Relaxed structures from a DFT study of cubic BN (F-43m) with Si on 3.12% of the N sites (2.7×10²¹ cm⁻³); periodic array of neutral dopants, at the undoped r2SCAN lattice

They can include metastable forms, forms that only their symmetry keeps from distorting, and reference structures, such as a clean host or a free molecule. Many lattices were held, and may come from another functional.

A doped cell (32 B, 31 N and 1 Si atoms, net moment 1 μB), relaxed in r2SCAN on the undoped crystal's lattice:
64
Lattice="7.2194 0 0 0 7.2194 0 0 0 7.2194" pbc="T T T"
B 1.809 1.813 0.004
B 5.399 1.821 0.002
B 3.631 3.588 0.003
B 5.406 5.41 0.004
B 7.1 0.12 0.167
B 1.965 5.254 0.161
N 4.509 0.908 0.91
N 2.711 2.709 0.906
N 6.312 2.71 0.91
N 0.9 4.486 0.928
N 4.51 4.508 0.906
N 2.733 6.32 0.928
N 0.897 0.958 0.963
N 6.262 6.322 0.963
B 1.801 0.014 1.821
B 0.002 1.826 1.829
B 3.611 1.805 1.807
B 1.808 3.588 1.826
B 5.415 3.608 1.807
B 3.631 5.412 1.826
B 7.206 5.419 1.821
B 5.393 7.217 1.829
N 2.715 0.908 2.704
N 6.312 0.907 2.715
N 0.902 2.71 2.704
N 4.512 2.707 2.707
N 2.711 4.508 2.705
N 6.312 4.505 2.704
N 0.903 6.317 2.71
N 4.509 6.317 2.704
B 7.217 0.002 3.606
B 1.807 1.821 3.594
B 5.417 1.802 3.612
B 0.002 3.586 3.588
B 3.611 3.608 3.61
B 1.809 5.41 3.601
B 5.399 5.413 3.594
B 3.634 7.217 3.588
N 0.911 0.941 4.473
N 4.519 0.907 4.508
N 2.715 2.71 4.507
N 6.312 2.7 4.508
N 0.897 4.451 4.457
N 4.509 4.505 4.507
N 2.768 6.322 4.457
N 6.278 6.308 4.473
B 1.971 0.12 5.295
B 7.1 5.248 5.295
B 5.411 0.002 5.412
B 3.634 1.826 5.416
B 7.217 1.809 5.412
B 1.801 3.594 5.401
B 5.393 3.586 5.416
B 3.625 5.419 5.401
N 6.278 0.941 6.326
N 2.768 0.958 6.312
N 0.903 2.704 6.317
N 4.509 2.71 6.317
N 2.733 4.486 6.314
N 6.262 4.451 6.312
Si 0.878 6.342 6.292
N 4.515 6.317 6.317
B 3.625 0.014 7.215
B 7.206 3.594 7.215
